Crystal	Space group	Case	Method	Remark	Result	measured
ordered In0.75Al0.25Sb0.5As0.5	R3m, No. 160	-	TPSS	-	N(E) within ~0.2 eV of EF 0.033 states/eV per atom	-
scandium palladium silicide (ScPdSi)	P63/mmc, No. 194	-	DFT (PBEsol)	-	E_f -0.97 eV per atom	-
strontium platinum oxide (Sr2PtO4)	Cmmm, No. 65	-	GW (G0W0 from HSE06)	-	calculated lowest direct bandgap 3.881 eV	-
intermetallic ScPtZn	Cmcm, No. 63	-	r2SCAN meta-GGA	doubtful: two programs disagree under PBEsol	lattice parameter b 9.249 Å	a = 4.253, b = 9.184, c = 5.233 Å (single crystal, single-crystal X-ray diffraction, on the paper's own axes)
ordered Cs1.5Rb0.5CuP	Pm, No. 6	-	r2SCAN meta-GGA	-	calculated band gap 0.95 eV	-
intermetallic CrMn2Ni	Fm-3m, No. 225	-	OFR2	doubtful	N(E) within ~0.2 eV of EF 1.149 states/eV per atom; average vF 2.284 10⁵ m/s; spin polarization near the Fermi level -11.91 %; maximum local spin moment 3.092 Bohr magnetons	-
niobium tungsten oxide (NbWO4)	Cmmm, No. 65	-	WC	-	N(E) within ~0.2 eV of EF 0.504 states/eV per atom	-
TiWGeSi3	C2, No. 5	-	HSE06 hybrid DFT	doubtful: it includes the strain energy of another functional's geometry	E_f -0.35 eV per atom	-
barium arsenide (BaAs)	P-6m2, No. 187	lattice fixed to that of BaSb	r2SCAN meta-GGA	-	⟨dNN⟩ 3.116 Å; average As-site bond length (first coordination sphere) 2.638 Å	-
intermetallic WPdNi4	F-43m, No. 216	-	AM05	doubtful: it includes the strain energy of another functional's geometry	E_f -0.10 eV per atom	-
intermetallic W3Ta	R-3m, No. 166	-	r2SCAN meta-GGA	-	E_f -0.09 eV per atom	-
intermetallic NbWAl	Imma, No. 74	-	HSEsol	-	V/N 16.1 Å³ per atom	-
niobium molybdenum aluminum carbide (Nb2MoAlC2)	P63mc, No. 186	-	N12	-	E_f -0.53 eV per atom	-
potassium tin hydride (KSnH)	Ama2, No. 40	(001)-plane biaxial strain: -2%	HSE06 hybrid DFT	-	maximum distance from Sn to its first-shell neighbors 1.801 Å; (001) out-of-plane strain 1.990 %	-
AlAs	Pa-3	-	r2SCAN meta-GGA	-	length of lattice vector a 6.970 Å; ρ_calc 3.998 g/cc; ⟨dNN⟩ 2.409 Å; average distance between As and its 4 nearest neighbours 2.489 Å	AlAs (zincblende, F-43m): density 3.76 g/cm³
InGeBiS	P3m1, No. 156	-	rev-vdW-DF2	-	E_f -0.20 eV per atom	-
lithium rhodium sulfide (LiRhS2)	P-3m1, No. 164	-	DD-r2SCANH	-	calculated band gap 1.54 eV	-
GeS2	I-42d	-	evGW@r2SCAN	-	calculated band gap 4.71 eV	GeS2 (amorphous, glass): optical gap 3.2 eV (approximate)
magnesium tantalum oxide (Mg4TaO5)	I4/m, No. 87	-	r2SCAN meta-GGA	-	ρ_calc 6.045 g/cc; ⟨dNN⟩ 2.083 Å; length of lattice vector a 6.842 Å; cell parameter along the c axis 4.204 Å; Ta-site bond length averaged over the 6 nearest neighbours 2.220 Å	-
ordered CdSn0.5Ge0.5P2	I-4, No. 82	under biaxial strain of +3.6% in the (100) plane, other dimensions fixed	DFT-LDA	-	strain energy 27.35 meV per atom; mean in-plane normal stress in the tension-positive convention 5.043 GPa	-
K2S	Fm-3m	-	HSE06 hybrid DFT	-	calculated band gap 3.27 eV	-
CaIn2O4	Cmcm	+1.5% biaxial strain in the (100) plane, other dimensions held	DFT (PBEsol)	-	frequency of the lowest Γ-point optical mode (negative values denote imaginary frequencies) 49.04 cm-1	-
strontium platinum selenide (Sr2PtSe)	P4/mmm, No. 123	-	MS2	-	calculated lowest direct bandgap 1.245 eV	-
aluminum nitride (AlN)	Fm-3m, No. 225	(001)-plane biaxial strain: -0.5%	PET-OMat-S (machine-learned potential)	-	V/N 8.4 Å³ per atom	unstrained AlN (P63mc): volume 10.43 Å³/atom (diffraction)
β-GaS	-	[1-100]–[11-20] shear strain: +2.25%	HSE06+D3	-	calculated lowest direct bandgap 2.804 eV; strain energy 1.543 meV per atom; shear stress τ 1.009 GPa	unstrained GaS (P63/mmc): smallest direct gap 3.05 eV
t-ZrO2	-	[100]–[001] shear strain: +3%	r2SCAN meta-GGA	without LO-TO splitting	top zone-centre optical mode 648 cm-1	unstrained ZrO2 (tetragonal, P42/nmc): highest zone-centre phonon 648 cm⁻¹ (powder, Raman spectroscopy)
ScSb3SeTe5	Pm, No. 6	-	r2SCAN+D3(BJ)	-	hole effective mass (harmonic mean over directions) 0.208 mₑ	-
YCuSnSe2S	Cc, No. 9	(100)-plane biaxial strain: +1.2%	HLE16	-	calculated band gap 1.97 eV	-
intermetallic YZrZnCd	I4/mmm, No. 139	-	BLYP	-	N(E) within ~0.4 eV of EF 0.948 states/eV per atom	-
cobalt nickel magnesium carbide (CoNi5Mg2C2)	I4/mmm, No. 139	-	SevenNet-0 (machine-learned potential)	-	arithmetic mean of the Voigt and Reuss shear moduli 24.84 GPa; Young's modulus (Voigt–Reuss–Hill average) 70.50 GPa; maximum phonon frequency at Γ (simulation cell) 542.0 cm-1; formation energy referenced to the Pm-3m phases of Co3MgC and Ni3MgC 4.243 meV per atom; Poisson's ratio (Voigt–Reuss–Hill average) 0.419; polycrystalline P-wave velocity 5.289 km/s	-
intermetallic ScZrCo4	F-43m, No. 216	-	SCAN+rVV10	-	N(E) within ~0.2 eV of EF 1.003 states/eV per atom	-
4Hb-TaS2	P63/mmc	-0.75% biaxial strain in the (11-20) plane	HSE03	-	N(E) within ~0.4 eV of EF 0.454 states/eV per atom	-